{"compound": "orthorhombic N3PW", "space_group": "Amm2, No. 38", "method": "DFT-PBEsol", "ρ [g/cm^3]": 6.402, "average nearest-neighbor distance [angstrom]": 1.710, "a-axis lattice constant [angstrom]": 2.755, "b [angstrom]": 5.341, "lattice parameter c [angstrom]": 9.055, "⟨d_NN⟩ (W site, 5-fold coordination) [angstrom]": 2.014}
{"compound": "trigonal Ga3InSe4", "space_group": "P3m1, No. 156", "method": "PBE+D3(BJ)", "ρ [g/cm^3]": 5.170, "average nearest-neighbor distance [angstrom]": 2.514, "a-axis lattice constant [angstrom]": 3.829, "lattice parameter c [angstrom]": 16.18, "⟨d_NN⟩ (Se site, 3-fold coordination) [angstrom]": 2.525}
{"compound": "cubic Ti", "space_group": "Fm-3m, No. 225", "method": "DFT-PBEsol", "ρ [g/cm^3]": 4.772, "average nearest-neighbor distance [angstrom]": 2.867, "a-axis lattice constant [angstrom]": 4.054, "shortest Ti nearest-neighbor distance [angstrom]": 2.867, "measured": "Ti (fcc, Fm-3m): a = 4.02 Å (film, nanostructure, nanocrystalline, initial growth stage, ion-beam sputtered); Ti (phase not stated): density = 4.51 g/cm³ (one of several solid forms)"}
{"compound": "hexagonal Sb4Sn3", "space_group": "P63/m, No. 176", "method": "DFT (r2SCAN)", "ρ [g/cm^3]": 5.004, "average nearest-neighbor distance [angstrom]": 2.870, "a-axis lattice constant [angstrom]": 11.78, "lattice parameter c [angstrom]": 4.656, "⟨d_NN⟩ (Sb site, 3-fold coordination) [angstrom]": 2.883}
{"compound": "trigonal Mo2S3Te", "space_group": "P-3m1, No. 164", "method": "PBE+D3(BJ)", "ρ [g/cm^3]": 6.101, "average nearest-neighbor distance [angstrom]": 2.458, "a-axis lattice constant [angstrom]": 3.231, "lattice parameter c [angstrom]": 25.03, "⟨d_NN⟩ (Mo site, 6-fold coordination) [angstrom]": 2.483}
{"compound": "tetragonal Co4LuP2", "space_group": "P42/mnm, No. 136", "method": "DFT-PBEsol", "ρ [g/cm^3]": 9.471, "average nearest-neighbor distance [angstrom]": 2.304, "a-axis lattice constant [angstrom]": 6.910, "lattice parameter c [angstrom]": 3.471, "⟨d_NN⟩ (Co site, 9-fold coordination) [angstrom]": 2.408}
{"compound": "CdMg4Se5", "space_group": "I-4m2", "method": "DFT-PBE", "ρ [g/cm^3]": 3.656, "average nearest-neighbor distance [angstrom]": 2.604, "a-axis lattice constant [angstrom]": 4.273, "lattice parameter c [angstrom]": 30.08, "⟨d_NN⟩ (Mg site, 4-fold coordination) [angstrom]": 2.597}
{"compound": "rock-salt ClCs", "method": "DFT-PBEsol", "ρ [g/cm^3]": 3.416, "average nearest-neighbor distance [angstrom]": 3.446, "a-axis lattice constant [angstrom]": 6.892, "⟨d_NN⟩ (Cs site, 6-fold coordination) [angstrom]": 3.446, "measured": "density = 3.23 g/cm³ (halite type, high-temperature phase), a = 6.94 Å (β, NaCl type)"}
{"compound": "rhombohedral C2MnNiO6", "space_group": "R-3, No. 148", "method": "DFT-PBE", "ρ [g/cm^3]": 3.939, "average nearest-neighbor distance [angstrom]": 1.469, "a-axis lattice constant [angstrom]": 4.717, "lattice parameter c [angstrom]": 15.34, "⟨d_NN⟩ (Ni site, 6-fold coordination) [angstrom]": 2.102}
{"compound": "2H AlCu3 martensite", "method": "DFT (r2SCAN)", "ρ [g/cm^3]": 7.494, "average nearest-neighbor distance [angstrom]": 2.549, "a-axis lattice constant [angstrom]": 4.192, "b [angstrom]": 5.108, "lattice parameter c [angstrom]": 4.503, "shortest Cu nearest-neighbor distance [angstrom]": 2.544}
{"compound": "cubic CoRu", "space_group": "Pm-3m, No. 221", "method": "DFT-PBE", "ρ [g/cm^3]": 10.63, "average nearest-neighbor distance [angstrom]": 2.532, "a-axis lattice constant [angstrom]": 2.923, "⟨d_NN⟩ (Ru site, 8-fold coordination) [angstrom]": 2.532}
{"compound": "Hg3Mg3SeTe5", "space_group": "P3m1", "method": "DFT (r2SCAN)", "ρ [g/cm^3]": 5.762, "average nearest-neighbor distance [angstrom]": 2.775, "a-axis lattice constant [angstrom]": 4.559, "lattice parameter c [angstrom]": 22.28, "⟨d_NN⟩ (Mg site, 4-fold coordination) [angstrom]": 2.767}
{"compound": "rhombohedral GeSe", "space_group": "R3m", "method": "DFT-PBE", "ρ [g/cm^3]": 5.321, "average nearest-neighbor distance [angstrom]": 2.674, "a-axis lattice constant [angstrom]": 3.975, "lattice parameter c [angstrom]": 10.37, "⟨d_NN⟩ (Se site, 3-fold coordination) [angstrom]": 2.674, "measured": "c = 10.01 Å (powder XRD); GeSe (Pnma): density = 5.6 g/cm³"}
{"compound": "In4S3Te3", "space_group": "C2/m", "method": "PBE+D3(BJ)", "ρ [g/cm^3]": 5.955, "average nearest-neighbor distance [angstrom]": 2.687, "a-axis lattice constant [angstrom]": 18.93, "b [angstrom]": 3.950, "lattice parameter c [angstrom]": 7.045, "angle β between the conventional lattice vectors a and c [deg]": 96.53}
{"compound": "tetragonal AgTh2", "space_group": "I4/mcm, No. 140", "method": "DFT (r2SCAN)", "ρ [g/cm^3]": 11.29, "average nearest-neighbor distance [angstrom]": 3.119, "a-axis lattice constant [angstrom]": 7.610, "lattice parameter c [angstrom]": 5.811, "⟨d_NN⟩ (Ag site, 2-fold coordination) [angstrom]": 2.905, "measured": "a = 7.56, c = 5.84 Å (CuAl2 type)"}
{"compound": "hexagonal CrN2V", "space_group": "P63/mmc, No. 194", "method": "DFT-PBE", "remark": "doubtful", "ρ [g/cm^3]": 6.507, "average nearest-neighbor distance [angstrom]": 2.038, "a-axis lattice constant [angstrom]": 2.722, "lattice parameter c [angstrom]": 10.42, "⟨d_NN⟩ (Cr site, 6-fold coordination) [angstrom]": 2.035}